Simulation summary

Q: What does DFT (r2SCAN) give for SnGeTe₂ [Pmn2₁, #31] (remark: doubtful: it includes the strain energy of another functional's geometry)?
A: The E_f is -0.11 eV/atom.

Task: estimate the PET-OMat-S (machine-learned potential) result for trigonal tellurium [P3₁21, #152] ((0001) in-plane biaxial strain of +2%).
Answer: volume 35.9 Å^3/atom
In experiments on unstrained Te (P3221), the volume is 33.77 Å³/atom (diffraction).

Q: What does vdW-DF2 give for ReWS₂Se₂ [P3m1, #156]?
A: The density of states at the Fermi energy is 0.592 states/eV per atom.

Task: estimate the DFT (PBE) result for PtCoFe₂ [Amm2, #38] (uniaxially strained by +3% along [001], zero transverse strain).
Answer: DOS near E_F (about ±0.4 eV) 1.021 states/eV per atom, spin polarisation of the electronic states near the Fermi level -57.97 %, maximum atom-resolved spin moment 2.887 Bohr magnetons, ΔE vs. the undeformed cell 7.600 meV atom⁻¹ and longitudinal stress in uniaxial tension (+) or compression (−) 6.084 GPa

Task: estimate the PBE+D3(BJ) result for Al2B4N5As [P-3m1] (on the lattice of Al2B4N5P).
Answer: ⟨d_NN⟩ 1.808 Å and mean distance d_avg of the 12 nearest atoms from the As site 2.772 Å

Task: estimate the PBEsol+SOC result for bcc indium metal.
Answer: DOS near E_F (about ±0.2 eV) 0.456 states/eV per atom and average band velocity magnitude at E_F 15.03 10⁵ m/s

Task: estimate the PW91 result for AlIn₂N₃ [Cmc2₁, #36] ((100) in-plane biaxial strain of -2.4%).
Answer: hole effective mass (harmonic mean over directions) 0.416 m_0, ΔE vs. the undeformed cell 13.80 meV atom⁻¹ and mean in-plane stress (negative in compression) -6.331 GPa

Q: What does DFT (PBE) give for Sn₂Cu₃Ag₃ [Pmm2, #25] ((100) in-plane biaxial strain of -1.5%)?
A: The volume is 16.9 Å^3/atom.

Task: estimate the GFN1-xTB (tight binding) result for an atomically thin sheet of B₂PN (+1.5% equibiaxial in-plane strain) (remark: without LO-TO splitting).
Answer: ω_max(Γ) 1101 cm^-1

Task: estimate the PBE+D3(BJ) result for ScGaO₃ [P3m1, #156] (lattice parameters set to AlScO₃ values).
Answer: calculated energy gap 2.06 eV

Task: estimate the DFT-LDA result for GeSn₅N₈ [F4̄3m, #216].
Answer: electron effective mass m* 0.10 m_0

Q: What does DFT (PBEsol) give for Li₆O₂ClBr [P4/mmm, #123] ((001) in-plane biaxial strain of -1%)?
A: The ΔE vs. the undeformed cell is 0.820 meV atom⁻¹ and the mean in-plane stress (negative in compression) is -1.126 GPa.

Q: What does PBE+D3(BJ) give for GaIn₃Te₂Se₂ [Cm, #8] (-0.5% [100] uniaxial strain)?
A: The unit-cell parameter a is 17.18 Å, the b-axis lattice constant is 4.101 Å, the c is 7.118 Å, the mass per unit volume is 5.551 g/cm3, the ⟨d_NN⟩ is 2.651 Å and the shortest Te–neighbor distance in the first coordination shell is 2.691 Å.

Q: What does GFN1-xTB (tight binding) give for GeSi₄C₄Sn [P3m1, #156] ((112̄0) in-plane biaxial strain of -1.6%)?
A: The DOS near E_F (about ±0.2 eV) is 0.103 states/eV per atom, the ΔE vs. the undeformed cell is 7.298 meV atom⁻¹ and the mean in-plane stress (negative in compression) is -5.586 GPa.

Task: estimate the HSE06@PBE result for MoW₃Se₈ [P6̄m2, #187] ((0001) in-plane biaxial strain of -2%).
Answer: calculated minimum direct band gap 2.180 eV

Task: estimate the DFT (PBE) result for Au [Fm-3m].
Answer: volume 18.2 Å^3/atom
As measured, it has a volume of 16.96 Å³/atom (diffraction).

Task: estimate the DFT (PBEsol) result for Zn₄S₃Se [P3m1, #156].
Answer: hole effective mass (harmonic mean over directions) 0.366 m_0

Task: estimate the DFT (r2SCAN) result for Ni3Fe4 [C2/m].
Answer: net spin moment 1.94 μB/atom

Task: estimate the DFT-LDA result for cobalt monosilicide [Fm3̄m, #225].
Answer: DOS near E_F (about ±0.2 eV) 0.703 states/eV per atom, average band velocity magnitude at E_F 4.519 10⁵ m/s and E − E(P213) 742.9 meV atom⁻¹

Q: What does PET-MAD-S 1.6 (machine-learned potential) give for Si₂CN [R3̄m, #166]?
A: The Hill-averaged shear modulus G_H is 147.6 GPa, the E_VRH is 363.4 GPa, the elastic stiffness coefficient c11 is 523.7 GPa, the elastic stiffness coefficient c12 is 105.5 GPa, the elastic stiffness coefficient c13 is 49.38 GPa and the elastic stiffness coefficient c33 is 570.0 GPa.

Task: estimate the DFT (PBEsol) result for B19 CdAu [Pmma, #51] (remark: doubtful).
Answer: c 5.002 Å
Experiment gives it a = 4.766, b = 3.151, c = 4.859 Å (on the paper's own axes).

Q: What does revPBE+D3(BJ) give for an atomically thin sheet of ZnPbTe₂ (+0.5% equibiaxial in-plane strain) (remark: doubtful)?
A: The electron affinity is 3.88 eV.

Q: What does WC give for a sheet of Bi2S3 (on the lattice of Bi2Se3)?
A: The E_vac − E_VBM is 6.48 eV.

Q: What does DFT-LDA give for Ga₄N [Pm3̄m, #221] (remark: without LO-TO splitting)?
A: The ω_max(Γ) is 263 cm^-1.

Task: estimate the PET-MAD-S 1.6 (machine-learned potential) result for SnSiO4 [C2221] (-1% biaxial strain in the (001) plane).
Answer: volume 16.0 Å^3/atom

Q: What does HSE06@PBE give for silver sulfobromide [R3, #146]?
A: The calculated energy gap is 1.49 eV.
When Ag3SBr (cubic anti-perovskite, Pm-3m) is measured, the band gap is 0.97 eV (film, photothermal deflection spectroscopy).

Task: estimate the DFT (PBEsol) result for kesterite Cu2ZnSnSe4 [I-4] (+3% biaxial strain in the (100) plane, other dimensions held).
Answer: ⟨d_NN⟩ 2.472 Å, shortest Sn–neighbor distance in the first coordination shell 2.629 Å and maximum first-shell bond length around tin 2.629 Å

Q: What does r²SCAN+SOC give for GaInTe₂ [I222, #23] ((010) in-plane biaxial strain of +1%)?
A: The volume is 31.4 Å^3/atom.

Q: What does MACE-MPA-0 (machine-learned potential) give for Ru₂Ti₂AsP [P6̄, #174]?
A: The Hill-averaged shear modulus G_H is 84.82 GPa, the E_VRH is 223.6 GPa, the elastic stiffness coefficient c11 is 334.2 GPa, the elastic stiffness coefficient c12 is 133.9 GPa, the elastic stiffness coefficient c13 is 149.6 GPa and the elastic stiffness coefficient c33 is 307.7 GPa.

Task: estimate the DFT (r2SCAN) result for ZnCu₆Mg [P4/mmm, #123] ((110) in-plane biaxial strain of -1.6%).
Answer: lattice strain perpendicular to the (110) planes 1.270 %

Task: estimate the DFT (PBE) result for TiBiFe2O6 [R3] (-2.25% uniaxial strain along [11-20], other dimensions held) (remark: doubtful: the cells may differ in a second way, such as a distortion that only some of them made, so their differences needn't come from the stated change).
Answer: net spin moment 0.03 μB/atom

Task: estimate the WC result for CoPtFeMn [Pmmm, #47].
Answer: net spin moment 2.15 μB/atom